CdPbSSe (R3m), (0001) biaxial strain, ε = +1.5%
functional: r2SCAN+rVV10
lattice parameter a: 4.078 Å
c-axis length: 20.76 Å
ρ: 7.176 g cm⁻³
mean nearest-neighbour (NN) spacing: 2.836 Å
shortest Pb nearest-neighbour distance: 3.027 Å
largest Pb–ligand distance in the first coordination shell: 3.070 Å

hcp iron
functional: optB88-vdW
calculated Eg: 0.00 eV
experiment: Fe (Im-3m): band gap = 0 eV (a metal, no gap)

Cd2SSe (Cm), +1% biaxial strain in the (100) plane
functional: MACE-MPA-0+D3(BJ) (machine-learned potential)
energy relative to the unstrained structure: 0.855 meV atom⁻¹
half-trace of the in-plane stress tensor (compression negative): 0.507 GPa

Au4LaRbO8 (I-4)
functional: MACE-MPA-0+D3(BJ) (machine-learned potential)
ΔHf: -1.11 eV/atom

BaSrTi2O6 (P4/mmm)
functional: DFT-PBEsol
lattice parameter a: 5.576 Å
c-axis length: 3.937 Å
ρ: 5.653 g cm⁻³
mean nearest-neighbour (NN) spacing: 2.131 Å

ordered In0.6Al0.4Sb (Imm2)
functional: DFT-r2SCAN
cell volume per atom: 32.8 Å³/atom

AuAg3 (P63/mmc)
functional: revPBE+D3(BJ)
remark: doubtful: it includes the strain energy of another functional's geometry
energy relative to the R-3m phase: -11.38 meV atom⁻¹

ordered Ta0.5Nb0.5P (Imm2), biaxially strained by +1.6% in the (001) plane, cell otherwise fixed
functional: SevenNet-l3i5 (machine-learned potential)
remark: without LO-TO splitting
ω_max(Γ): 312 cm-1

FeB-type HfSi (Pnma)
functional: DFT-PBEsol
density of electronic states g(E) within roughly 0.2 eV on either side of the Fermi level: 0.222 states/eV per atom

BaHgO2 (R-3m)
functional: SevenNet-l3i5 (machine-learned potential)
bulk elastic modulus: 39 GPa

Sn2CdSe2Te (C2/c), C2 atomic arrangement with 56% mixed pairs
functional: DFT-PBEsol
cell volume per atom: 26.7 Å³/atom

zinc gallium selenide (Aem2)
functional: HSEsol
calculated Eg: 2.14 eV
experiment: ZnGa2Se4 (defective stannite, I-42m): band gap = 2.32 eV (single crystal, 298 K, optical absorption)